PET-OMat-S+D3(BJ) (machine-learned potential) predicts that 1T-HfS2 (P-3m1) has a directionally averaged lattice thermal conductivity κ$_{L}$ at 300 K of 11.06 W m⁻¹ K⁻¹, a κ$_{lat}$ ⊥ c at 300 K of 15.05 W m⁻¹ K⁻¹, a κ$_{ph}$ ∥ c at 300 K of 3.087 W m⁻¹ K⁻¹ and a mean κ$_{lat}$ of the monoisotopic crystal at T = 300 K of 11.13 W m⁻¹ K⁻¹.
sX-LDA gives tin silicide (Sn$_{2}$Si) (No. 164) a calculated energy gap of 0.00 eV.
HSE06 gives WPtNi$_{2}$ intermetallic (No. 119) a density of states within about 0.2 eV of the Fermi energy of 0.445 states/eV per atom and a mean Fermi speed of 4.180 10⁵ m/s.
DD-r²SCANH gives gallium aluminum nitride (GaAl$_{3}$N$_{4}$) (No. 156) (+1.2% uniaxial strain along [0001]) a calculated minimum direct band gap of 5.336 eV. In the lab, Al0.75Ga0.25N (alloy, wurtzite, P63mc) shows a band gap of 5.25 eV (film, 300 K, deep-UV photoluminescence).
HLE17 predicts that barium strontium aluminum oxide (BaSr$_{2}$Al$_{4}$O$_{9}$) (No. 166) has a calculated energy gap of 4.72 eV.
PET-MAD-S 1.6 (machine-learned potential) predicts that Hg2Zn3Se2Te3 (R3m) has a lowest ω$_{opt}$(Γ) (< 0 if imaginary) of 19.73 1/cm, a directionally averaged lattice thermal conductivity κ$_{L}$ at 300 K of 1.228 W m⁻¹ K⁻¹, a κ$_{lat}$ ⊥ c at 300 K of 1.514 W m⁻¹ K⁻¹ and a mean κ$_{lat}$ of the monoisotopic crystal at T = 300 K of 1.243 W m⁻¹ K⁻¹.
PBEsol gives cesium neodymium sulfide (CsNdS$_{2}$) (No. 194) a volume per atom of 29.6 Å^3/atom.
MACE-MPA-0 (machine-learned potential) gives W$_{2}$VMo intermetallic (No. 225) (remark: without LO-TO splitting) a highest-frequency Γ mode without LO–TO splitting of 273 1/cm.